## germanium monosulfide (space group P21/m, no. 11)
optB86b-vdW results
cell volume per atom: 20.9 Å3/atom
experimental value: GeS (Pnma): volume = 20.48 Å³/atom (diffraction)

## Zr8ON6 (space group Fm-3m, no. 225)
r²SCAN results
computed bandgap: 0.00 eV

## Sc4GaS3 (space group Pm-3m), spin-orbit: if heavy
r²SCAN results
ρph(300 K) along the best-conducting direction (r2SCAN, SOC-corrected where applicable): 33.77 μΩ-cm
ρ_max/ρ_min over directions (r2SCAN, SOC-corrected where applicable): 1.00
phonon-limited resistivity at 77 K from the Ziman formula (r2SCAN, including any spin-orbit correction): 4.17 μΩ-cm
r2SCAN phonon-limited temperature coefficient of resistivity α at 300 K with any correction for spin-orbit coupling: 0.378 % per K
τ_Drude (300 K, r2SCAN, SOC-corrected where applicable): 12.5 fs
r2SCAN plasma frequency: 3.41 eV

## (010)-oriented CaRhIr surface (space group Cmcm, no. 63)
r²SCAN results
work function Φ: 2.93 eV

## β-dicalcium silicate (space group P21/c, no. 14)
r²SCAN results
shear elastic modulus: 57 GPa
tensile modulus: 145 GPa
experimental value: Ca2SiO4 (phase not stated): Young's modulus = 140 GPa

## LiDy2NbO6 (space group R3, no. 146)
HSE06 results
remark: 4f levels left out
computed bandgap: 5.49 eV

## (311)-oriented W4SiTe8 surface (space group F-43m, no. 216)
r2SCAN+rVV10 results
surface energy σ: 0.62 J m⁻²

## Ir2HgZnIn4 (space group P42/m, no. 84)
HSE06 results
computed minimum direct band gap: 0.83 eV
theoretical density: 10.60 g/cm3
E_hull (compound itself excluded from the hull): -46 meV per atom

## CaAg2 (space group Imma, no. 74)
r²SCAN results
energy width of the hyperbolic regime: 0.00 eV
C* value in CIELAB colour space: 3
lightness index L*: 90
CIE a*: -1
b*: 2
minimum ħω_p over polarizations: 4.80 eV

## NaPd2Te3 (space group R3m, no. 160)
r²SCAN results
magnetic moment per atom: 0.00 μB/atom

## MgBe2S3 (space group I-4m2, no. 119)
HSE06 results
cell volume per atom: 16.8 Å3/atom

## DyLuIrAu (space group F-43m, no. 216)
r²SCAN results
remark: 4f moments left out
magnetic moment per atom: 0.00 μB/atom

## MgAl2SiP4 (space group I-4, no. 82)
r²SCAN results
computed bandgap: 1.66 eV

## Sr2CdIrO6 (space group P21/c, no. 14)
r²SCAN results
magnetic moment per atom: 0.00 μB/atom

## HfTaC2 (space group R-3m, no. 166)
r²SCAN results
shear elastic modulus: 220 GPa
tensile modulus: 528 GPa
experimental value: HfTaC2 (alloy, Fm-3m): Young's modulus = 559.3 GPa

## (100)-oriented pyrite platinum diphosphide surface
r²SCAN results
surface energy σ: 1.60 J m⁻²

## Ti3B4C (space group R-3m, no. 166)
r²SCAN results
cell volume per atom: 8.9 Å3/atom

## Th3P4-type Th3Sb4, temperature: 600, bands: hse06, carriers: holes, doping: 19
AMSET without the carriers' screening of phonons (r2SCAN's bands fitted to HSE06's, with spin-orbit coupling) results
S (AMSET, p = 10¹⁹ cm⁻³, T = 600 K): 49 μV/K
(S²σ)_max for hole doping (AMSET, T = 600 K): 81.0 μW/(cm K²)
(S²σ)_max for hole doping along the highest-PF axis (AMSET, T = 600 K): 81.0 μW/(cm K²)
AMSET p-type PF_best/PF_worst at 600 K and the optimal doping for the best axis: 1.0
dimensionless figure of merit at 600 K, optimized over hole concentration, for an assumed phonon thermal conductivity: 0.91

## wurtzite indium nitride
r²SCAN results
theoretical density: 6.86 g/cm3
cohesive energy of the solid: 3.69 eV per atom
experimental value: density = 6.88 g/cm³ (hexagonal, 298 K), cohesive energy = 3.98 eV per atom (wurtzite)

## FeAlN2 (space group P-4m2, no. 115)
r²SCAN results
magnetic moment per atom: 0.00 μB/atom

## Fe4O5 (space group Cmcm, no. 63)
harmonic phonons (r2SCAN+U, with PBEsol+U's Born charges) results
minimum Γ-point optical phonon frequency using r2SCAN with a Hubbard U correction (imaginary modes negative): 56 cm-1
highest zone-centre mode frequency from r²SCAN+U, neglecting LO–TO splitting: 621 cm-1
r2SCAN+U frequency of the lowest cell-doubling zone-boundary phonon (imaginary modes listed as negative): 36 cm-1
r2SCAN+U most negative phonon frequency (0 if no imaginary modes): 0 cm-1
upper limit of the r²SCAN+U phonon spectrum: 625 cm-1
r²SCAN+U mean phonon frequency ⟨ω⟩: 321 cm-1

## (113)-oriented TiNbRu4Ga2 surface (space group P4/mmm, no. 123)
PBEsol results
surface energy σ: 2.69 J m⁻²

## ScNb2GeC (space group Cmcm, no. 63)
PBEsol results
compression modulus: 178 GPa

## (110)-oriented Heusler Co2FeSn surface
r²SCAN results
surface energy σ: 1.72 J m⁻²